Computed values

Q: What does r2SCAN meta-GGA give for Cs2Co2O5 (No. 63)?
A: The bulk modulus B is 21 GPa.

Task: estimate the r2SCAN meta-GGA result for FeIn2Te4 (Pmn21).
Answer: bulk modulus B 25 GPa

Q: What does r2SCAN meta-GGA give for MnFeAl4 (P4/mmm) (no spin)?
A: The bulk modulus B is 159 GPa.

Q: What does r2SCAN+rVV10 give for Cs3RbPb2Sn2 (Ibca)?
A: The bulk modulus B is 13 GPa.

Q: What does r2SCAN+U give for Mn(NO3)2 (manganous nitrate) (No. 205)?
A: The bulk modulus B is 34 GPa.

Q: What does r2SCAN meta-GGA give for Mn2WGa (No. 225)?
A: The bulk modulus B is 150 GPa.

Task: estimate the r2SCAN meta-GGA result for Pd3Cu4Ag (No. 229).
Answer: bulk modulus B 164 GPa

Q: What does r2SCAN meta-GGA give for VCoAl2 (P4/mmm)?
A: The bulk modulus B is 158 GPa.

Task: estimate the r2SCAN+rVV10 result for CaAs (P-62m).
Answer: bulk modulus B 52 GPa

Q: What does r2SCAN meta-GGA give for Lu3InC (No. 194)?
A: The bulk modulus B is 65 GPa.

Q: What does r2SCAN meta-GGA give for La2Y2MnFe3O12 (P21/c)?
A: The bulk modulus B is 174 GPa.

Task: estimate the r2SCAN+rVV10 result for Zr2P4O11F6 (No. 12).
Answer: bulk modulus B 29 GPa

Task: estimate the r2SCAN+rVV10 result for BaSe2S (No. 113).
Answer: bulk modulus B 37 GPa

Task: estimate the r2SCAN meta-GGA result for LiMn3 (No. 225).
Answer: bulk modulus B 54 GPa

Q: What does r2SCAN meta-GGA give for NiPdGe (No. 129)?
A: The bulk modulus B is 177 GPa.

Task: estimate the r2SCAN meta-GGA result for SrGeIrO6 (No. 149).
Answer: bulk modulus B 112 GPa

Q: What does r2SCAN meta-GGA give for MnTiN2 (Pna21)?
A: The bulk modulus B is 150 GPa.

Q: What does r2SCAN+U give for LiNiRuO4 (No. 74)?
A: The bulk modulus B is 111 GPa.

Q: What does r2SCAN+U give for La2CuO4 (Cmce)?
A: The bulk modulus B is 134 GPa.
Experimentally, La2CuO4 (Cmce) has a bulk modulus of 150 GPa (orthorhombic, powder, energy-dispersive synchrotron X-ray diffraction).

Q: What does r2SCAN meta-GGA give for La3Pt2Au4 (No. 189)?
A: The bulk modulus B is 97 GPa.

Task: estimate the r2SCAN meta-GGA result for TiB (titanium monoboride) (No. 62).
Answer: bulk modulus B 216 GPa

Q: What does r2SCAN meta-GGA give for MgMo2O7 (magnesium dimolybdate) (No. 5)?
A: The bulk modulus B is 48 GPa.

Q: What does r2SCAN meta-GGA give for Ta2WC2 (No. 129)?
A: The bulk modulus B is 326 GPa.

Task: estimate the r2SCAN meta-GGA result for scheelite-type scandium vanadate.
Answer: bulk modulus B 174 GPa
When ScVO4 (zircon, I41/amd) is measured, the bulk modulus is 178 GPa (300 K, high-pressure powder XRD).

Task: estimate the r2SCAN+U+rVV10 result for MnBr2 (manganese dibromide) (No. 147).
Answer: bulk modulus B 31 GPa
When MnBr2 (P-3m1) is measured, the bulk modulus is 18.7 GPa.

Task: estimate the r2SCAN+U result for ZnNiO2 (No. 166).
Answer: bulk modulus B 202 GPa

Task: estimate the DFT (PBEsol) result for Nb2Mn4Si5 (No. 72).
Answer: bulk modulus B 193 GPa

Q: What does DFT (PBEsol) give for rock-salt GeSe (Fm-3m)?
A: The bulk modulus B is 66 GPa.
Experiment gives GeSe (Pnma) a bulk modulus of 37.9 GPa.

Task: estimate the r2SCAN meta-GGA result for Ti3RuO8 (Immm).
Answer: bulk modulus B 242 GPa

Q: What does r2SCAN meta-GGA give for Lu3FeCo2C3 (No. 115)?
A: The bulk modulus B is 138 GPa.

Q: What does r2SCAN meta-GGA give for YPtIn (No. 62)?
A: The bulk modulus B is 109 GPa.

Task: estimate the r2SCAN+U result for VO2 (Pbca).
Answer: bulk modulus B 215 GPa
In experiments on VO2 (monoclinic M1, P21/c), the bulk modulus is 194 GPa (single crystal, 300 K, single-crystal XRD equation of state).